{"formula": "SrSi6N8", "sg": "No. 44", "case": "O on the N site (O_N) (site 3 of 3), substituted fraction x = 1/16", "xc": "PBE0@PBE", "calculated width of the largest electronic gap close to EF [eV]": 2.881, "calculated ε(lowest unoccupied) − ε(highest occupied) [eV]": 1.698, "total magnetization of the cell [μB]": 1, "highest spin moment of any atom [μB]": 0.122, "lab value": "undoped SrSi6N8 (Imm2): band gap 3.6 eV (powder, diffuse reflectance edge)"}
{"formula": "Be2CaAs2", "sg": "No. 12", "xc": "HSE06@PBE", "calculated Eg [eV]": 1.4}
{"formula": "AgIn3", "sg": "P63/mmc", "xc": "GGA-PBEsol", "unit cell dimension a [angstrom]": 8.939, "unit-cell edge length c [angstrom]": 3.010}
{"formula": "PtTe2", "sg": "P-3m1", "case": "(10-10) surface, 14.0 Å film", "xc": "WC", "work function Φ [eV]": 4.9, "lab value": "PtTe2 (1T, P-3m1): work function 4.65 eV (single crystal, (001) face, ultraviolet photoelectron spectroscopy)"}
{"formula": "3C-SiC", "sg": "F-43m", "case": "neutral H interstitial, 54-atom cell, C-rich", "xc": "PET-OMAD-S (machine-learned potential)", "energy of formation [eV]": 1.6}
{"formula": "ordered In0.5Al0.5N", "sg": "No. 156", "case": "S on the N site (S_N) (next to 4 In), with 25% sulfur", "xc": "LDA", "calculated ε(lowest unoccupied) − ε(highest occupied) [eV]": 0.000}
{"formula": "InZn2Sc3O8", "sg": "No. 8", "case": "neutral vacancy on the Zn sublattice (V_Zn) (site 1 of 2), 28 atoms per supercell, pure elements as reference", "xc": "r²SCAN", "remark": "doubtful: it includes the strain energy of another functional's geometry", "energy of formation [eV]": 6.2}
{"formula": "Nb2Ta2C3", "sg": "No. 160", "case": "neutral vacancy on the C sublattice (V_C) (site 3 of 3), 28 atoms per supercell, pure elements as reference", "xc": "GGA-PBE", "energy of formation [eV]": 0.7}